When La₃Te₂S in P3̄m1 is calculated with r2SCAN meta-GGA, the enthalpy of formation is -2.02 eV/atom.
When BeHg2Te3 in Cmc21 is calculated with r2SCAN+rVV10 (remark: doubtful: it includes the strain energy of another functional's geometry), the enthalpy of formation is -0.24 eV/atom.
We ran HSE06 hybrid DFT on BaIrO₂ in Cmcm (remark: doubtful: it includes the strain energy of another functional's geometry) and found that its enthalpy of formation is -1.61 eV/atom.
We ran HSE06 hybrid DFT on Ga₅N₃S₃ in Pmm2 (remark: doubtful: it includes the strain energy of another functional's geometry) and found that its enthalpy of formation is -0.54 eV/atom.
When Hf2Ni in I4/mcm is calculated with MS2 (remark: doubtful: it includes the strain energy of another functional's geometry), the enthalpy of formation is -0.32 eV/atom.
We ran HSE06 hybrid DFT on Ba₂ThS₆ in P4₂/nmc and found that its enthalpy of formation is -1.85 eV/atom.
We ran HSE06 hybrid DFT on Ir₅Co₄ in I4/mmm (remark: not the ground state; doubtful: it includes the strain energy of another functional's geometry) and found that its enthalpy of formation is 0.05 eV/atom.
When PdF₃ (palladium trifluoride) in P321 is calculated with DFT-LDA (remark: doubtful: it includes the strain energy of another functional's geometry), the enthalpy of formation is -1.41 eV/atom. In the lab, PdF3 (R-3) shows a formation enthalpy of -482 kJ/mol.
We ran r2SCAN meta-GGA on Ti₂NbSn in Ama2 and found that its enthalpy of formation is -0.30 eV/atom.
When BaRhPtIn₂ in P4/nmm is calculated with HSE06 hybrid DFT (remark: doubtful: it includes the strain energy of another functional's geometry), the enthalpy of formation is -0.70 eV/atom.
When RuNi₂Cu in R3m is calculated with BLYP (remark: doubtful: it includes the strain energy of another functional's geometry), the enthalpy of formation is 0.18 eV/atom.
When Sc₂IrNi₂Pt in C2/m is calculated with HSE06 hybrid DFT, the enthalpy of formation is -0.79 eV/atom.